Within r²SCAN, SiGe2 [No. 58] (remark: without LO-TO splitting) is found to have an ω_max(Γ) of 327 cm⁻¹.
Ca3Ga3Si2TaO14 [P321] was studied in HSE06, where its volume equals 12.4 Å3/atom. Measurements on it find a volume of 12.34 Å³/atom (293 K, diffraction).
Within HSE06, WGe5C6 [C222] is found to have a volume of 12.3 Å3/atom.
Within HSE06, ordered Rb0.5Cs0.5HgAs [No. 164] is found to have a C44 of 10.96 GPa, a νH of 0.249, a speed of sound (longitudinal, polycrystalline) of 2.797 km s⁻¹, a polycrystalline shear wave velocity of 1.617 km s⁻¹ and a Debye characteristic temperature from elastic data of 164.6 K.
Within r²SCAN, BiSb3In4O12 [No. 6] is found to have a conduction-band effective mass of 0.69 m₀.
Within r²SCAN, ordered K0.5Rb0.5TlO [No. 8] (-2.4% biaxial strain in the (010) plane) is found to have a d_max from Rb to its first coordination shell of 2.787 Å and a relative change in the (010) interplanar spacing of 1.355 %.
Within PBEsol, Pt2CuAu [No. 139] is found to have a K0 of 225 GPa.
Within SevenNet-l3i5 (machine-learned potential), ordered Sn3.5Ge3Si0.5Pb [No. 6] is found to have a volume of 30.8 Å3/atom.